Formula  Symmetry  Case  Method  Remark  Result  lab value
VTiSr₂O₆  #139  -  r²SCAN+U  -  mass per unit volume 5.24 g/cm^3; decomposition energy (negative if stable) 7 meV per atom  -
ordered Cd₀.₅Zn₀.₅Te  #122  -  HSE06+D3  -  theoretical E_g^dir 2.00 eV; theoretical band-gap energy (incl. SOC) 1.70 eV; mass per unit volume 5.93 g/cm^3; decomposition energy (negative if stable) 4 meV per atom  -
BeLi₂GeS₄  #33  -  r2SCAN meta-GGA  -  total magnetic moment per atom 0.00 μB/atom  -
Na3AgCu4O8  C2/m  temperature: 300  Boltzmann equation in r²SCAN+U  -  Tr(κ_ph)/3 at 300 K from the phonon Boltzmann equation at the r2SCAN+U level 9.63 W m-1 K-1; lattice thermal conductivity κ_l along the lowest-conductivity direction, calculated with r²SCAN+U at 300 K 2.33 W m-1 K-1; lattice thermal conductivity anisotropy κ_max/κ_min at 300 K (r2SCAN+U) 10.3; mean phonon Γ/ω (r2SCAN+U, 300 K) 2.2 %; κ_C/(κ_P + κ_C) at T = 300 K (r2SCAN+U phonon BTE) 5.13 %  -
VSe  #194  temperature: 300  HSE06 hybrid DFT  -  τ_4ph⁻¹/τ_tot⁻¹ for heat-carrying phonons at T = 300 K (HSE06, Boltzmann equation) 10.0 %; phonon MFP at 50% of cumulative κ_L at 300 K from the HSE06 Boltzmann transport equation 25.3 nm; Δκ_L/κ_L from natural to isotopically pure composition (HSE06, 300 K) 6.7 %  -
ordered Hf₀.₅Zr₁.₅TlC  #156  -  r2SCAN meta-GGA  -  volume 18.4 Å^3/atom  -
ordered Hf₀.₅Ti₀.₅O₂  #60  -  r2SCAN meta-GGA  -  G 96 GPa; Young's modulus (Y) 249 GPa  -
orthorhombic perovskite HfCaO₃  -  -  r2SCAN meta-GGA  -  theoretical Kane energy E_P of the lowest direct interband transition 0.59 eV  -
Ga₂ZnON₂  #156  -  r2SCAN meta-GGA  -  G 86 GPa; Young's modulus (Y) 223 GPa  -
V₂FeAgO₇  #2  -  r²SCAN+U  -  mean free path at which the normalized cumulative κ_ph reaches 0.5 at 300 K in r²SCAN+U BTE calculations 2.1 nm; four-phonon scattering fraction for heat-carrying modes at 300 K from the Boltzmann transport equation with r2SCAN+U 24.9 %  -
V₂Cu₂O₇  #62  temperature: 300  r²SCAN+U  without scattering by spins  maximum directional κ_L at 300 K from the r2SCAN+U phonon Boltzmann transport equation 1.77 W m-1 K-1; average lattice thermal conductivity of the isotopically pure crystal at 300 K (BTE, r2SCAN+U) 1.72 W m-1 K-1; r2SCAN+U phonon thermal conductivity in the a direction at 300 K from Boltzmann transport theory 1.60 W m-1 K-1; κ_lat,b (300 K, BTE, r²SCAN+U) 1.77 W m-1 K-1; c-axis lattice thermal conductivity at 300 K from the Boltzmann transport equation with r2SCAN+U 1.76 W m-1 K-1  -
Ti₃Al₂MgO₁₀(011) surface  #38  -  r2SCAN meta-GGA  -  γ_surf 1.12 J/m2  -
SrCu2Sn2Te4  Cm  (101) surface  r²SCAN+rVV10  -  γ_surf 0.41 J/m2  -
Ta₃N₂  #194  -  r²SCAN+rVV10  -  width of the photon-energy range with indefinite permittivity 0.33 eV; chroma C* 6; perceptual lightness L* 75; a* 3; b* (yellowness/blueness) 6; smallest principal plasma frequency ħω_p 1.14 eV  -
ordered In₁.₅Ga₀.₅O₃(123̄2) surface  #148  -  r2SCAN meta-GGA  -  γ_surf 1.40 J/m2  -
AlCd₂CuTe₄  #82  -  r²SCAN+rVV10  -  bulk modulus K 50 GPa  -
Ga₃CoNa₄O₈  #166  -  HSE06 hybrid DFT  -  theoretical band gap E_g 4.24 eV  -
Zn₇O₆S  #5  -  r2SCAN meta-GGA  -  total magnetic moment per atom 0.00 μB/atom  -
W₂HgSmO₈(011̄) surface  #2  -  r²SCAN+rVV10  -  γ_surf 0.72 J/m2  -
Rh₇As₅Se₁₁  #146  -  r2SCAN meta-GGA  -  total magnetic moment per atom 0.00 μB/atom  -
In₃AsSe₃  #8  -  r²SCAN+rVV10  -  theoretical E_g^dir 0.47 eV  -
TaS₂  #11  -  rev-vdW-DF2  -  total magnetic moment per atom 0.00 μB/atom  -
ZnSb₂O₄  #135  temperature: 900, bands: hse06, carriers: electrons, doping: 19  AMSET without the carriers' screening of phonons (r²SCAN's bands fitted to HSE06's, with spin-orbit coupling)  -  electron mobility at 900 K (AMSET) 1 cm² V⁻¹ s⁻¹; AMSET-calculated n-type mobility at 900 K along the axis with the second-highest mobility 0.0 cm² V⁻¹ s⁻¹; ratio of POP to total scattering rate for electrons in the pristine crystal at T = 900 K 95 %; Fröhlich scattering rate for electrons in the pristine material at 900 K 785.9 per ps; μ_n from AMSET at 900 K and 10¹⁹ electrons/cm³ 1 cm² V⁻¹ s⁻¹; AMSET n-type conductivity at 900 K for n = 10¹⁹ cm⁻³ 2 S/cm  -
In4Se5  C2  temperature: 600, bands: hse06, carriers: electrons, doping: 19  derived from AMSET without the carriers' screening of phonons (r²SCAN's bands fitted to HSE06's, with spin-orbit coupling), and from the phonons' Boltzmann equation (r²SCAN+rVV10)  -  maximum n-type thermoelectric figure of merit at 600 K (κ_L scaled from 300 K) 0.65  -
TiVH3  R3m  -  r2SCAN meta-GGA  -  rms group velocity of electrons at the Fermi energy 2.52 10⁵ m/s; ω_p,a 2.32 eV; plasma frequency for light polarized along b 2.32 eV; ħω_p,c 1.64 eV  -
Sb₇Te₁₃(0001) surface  #164  -  r²SCAN+rVV10  -  γ_surf 0.18 J/m2  -
TaIr  Pmma  -  r2SCAN meta-GGA  -  bulk modulus K 292 GPa  -
NaVO3  R3c  -  r²SCAN, of the electrons alone, at long wavelengths  -  linear birefringence 0.326; refractive index (RI) 2.259  NaVO3 (β, metamunirite, Pnma): refractive index 1.78 (at 589 nm, least principal value)
Sc₄Si₇  #187  -  GGA-PBEsol  -  volume 16.5 Å^3/atom  -
TiBi₂O₅  #36  -  r²SCAN with spin-orbit coupling  -  proportion of Rashba-type spin texture at the CB edge calculated with r²SCAN 15 %; uniaxial spin fraction at the CB edge (r2SCAN) 85 %; r2SCAN overall share of conduction-band-edge spins along a single axis 81 %; valley splitting Δ_v of the valence band edge at the r²SCAN level 0.000 meV  -
2H-FeCuO₂  #194  -  r²SCAN+U  -  maximum magnetic moment on an individual atom 4.00 μB; μ_0M_s 0.00 T; energy by which FM order is favored over the best competing order -12 meV per magnetic atom  FeCuO2 (delafossite, rhombohedral, R-3m): saturation moment per atom 1.25 μB (powder, in a saturating field, 8 K, pulsed-field magnetization); FeCuO2 (R-3m): ordered moment 4.4 μB (for Fe, by neutron diffraction)
AgGaSi2P4  Pc  -  r²SCAN+rVV10  -  total magnetic moment per atom 0.00 μB/atom  -